Computed values

Formula; Space group; System; Method; Remark; Result; measured
hcp Sc; -; at 4.5 GPa; DFT-r2SCAN; -; "electronic density of states near the Fermi level (within about 0.2 eV) 1.788 states/eV per atom; avg. Fermi velocity vF 2.548 10⁵ m/s; Drude plasma energy ħω_p averaged over directions 4.051 eV; intraband plasma energy for polarisation parallel to the basal plane 3.268 eV; ħω_p,c 5.279 eV; bulk resistivity × MFP, directional mean 8.703 10⁻¹⁶ Ω m²"; -
PtS; P42/mmc; -3% biaxial strain in the (001) plane, other dimensions held; GW (G0W0@PBE); -; theoretical electronic band gap 0.95 eV; unstrained PtS (tetragonal, B17, P42/mmc): optical gap 0.8 eV (polycrystal)
wurtzite ZnS; P6₃mc; +0.75% biaxial strain in the (0001) plane; DFT-PBEsol; -; "cell parameter a 3.809 Å; lattice constant c 6.177 Å; ρ 4.169 g/cm3; mean nearest-neighbour distance 2.325 Å; minimum first-shell coordination distance d_min of Zn 2.325 Å; longest Zn–X distance (X = first-shell neighbor) 2.328 Å"; "unstrained ZnS (wurtzite 2H, P63mc): density 4.09 g/cm³ (X-ray density); unstrained ZnS (wurtzite, P63mc): a = 3.82, c = 6.238 Å"
tetragonal Co₂ZrSi₂; I4/mmm; at 10 GPa; DFT-PBEsol; -; "cell parameter a 3.647 Å; lattice constant c 9.448 Å; ρ 7.009 g/cm3; mean nearest-neighbour distance 2.317 Å; minimum first-shell coordination distance d_min of Co 2.191 Å; longest Co–X distance (X = first-shell neighbor) 2.191 Å"; -
hcp Y; P6₃/mmc; -; DFT-r2SCAN; -; "minimum optical phonon frequency ω_min at the Γ point (imaginary modes negative) 84.51 cm^-1; phonon-induced electrical resistivity parallel to the basal plane at 300 K 90.27 μΩ-cm; phonon-limited resistivity along the c axis at 300 K 37.15 μΩ-cm; electron-phonon mass enhancement parameter λ 0.721; electron mean free path at 300 K 1.948 nm"; resistivity 72 μΩ cm (hexagonal, in the basal plane), resistivity 35 μΩ cm (hexagonal, along c), electron–phonon coupling constant 0.3 (α)
tetragonal ordered Hf₀.₅Ti₀.₅Si; P4/mmm; -; RPBE; -; "electronic density of states near the Fermi level (within about 0.2 eV) 0.267 states/eV per atom; avg. Fermi velocity vF 3.327 10⁵ m/s"; -
antifluorite Rb₂Se; Fm3̄m; -; MS2; -; theoretical electronic band gap 2.26 eV; -
WMoCV; P3m1; -; DFT-PBE; -; atomic volume 13.2 Å^3/atom; -
hexagonal VMoN₂; P6̄m2; -; r2SCAN+SOC; doubtful: it includes the strain energy of another functional's geometry; ΔEf -0.86 eV atom⁻¹; -
Mg4Ag4Bi3Sb; P-43m; -; DFT-PBEsol; -; ΔEf -0.17 eV atom⁻¹; -
antifluorite Na₂Se; Fm3̄m; at 0.5 GPa; DFT-PBEsol; -; "cell parameter a 6.718 Å; ρ 2.737 g/cm3; mean nearest-neighbour distance 2.909 Å; minimum first-shell coordination distance d_min of Na 2.909 Å; longest Na–X distance (X = first-shell neighbor) 2.909 Å; volumetric change -1.851 %"; "Na2Se (Fm-3m) at ambient pressure: density 2.62 g/cm³ (298 K); Na2Se (antifluorite, Fm-3m) at ambient pressure: a = 6.823 Å"
Ir3Si; Pm-3m; -; DFT-PBE; -; "c44 173.6 GPa; ν_VRH 0.307; longitudinal acoustic velocity (polycrystalline average) 5.189 km s⁻¹; S-wave velocity of the polycrystalline material 2.736 km s⁻¹; Debye temperature ΘD from the average sound velocity 377.0 K"; -
C15 Laves phase TaV₂; -; -; PW91; -; theoretical electronic band gap 0.00 eV; band gap 0 eV (C-15, a metal, no gap)
rhombohedral LiAsO₃; R3̄c; -; DFT-PBEsol; -; "Voigt–Reuss–Hill shear modulus 25.04 GPa; polycrystalline Young's modulus (Hill) 63.50 GPa; c11 110.5 GPa; c12 44.82 GPa; c13 10.04 GPa"; -
tetragonal Al₃As₂Sb; I4̄m2; -; PET-OMAD-S (machine-learned potential); -; "Voigt–Reuss–Hill shear modulus 32.30 GPa; polycrystalline Young's modulus (Hill) 82.24 GPa; c11 109.0 GPa; c12 26.43 GPa; c13 46.34 GPa; c33 87.62 GPa"; -
zinc-blende GaAs; -; -2.4% uniaxial strain along [110]; DFT (LDA); -; atomic volume 21.8 Å^3/atom; unstrained GaAs (F-43m): volume 22.59 Å³/atom (diffraction)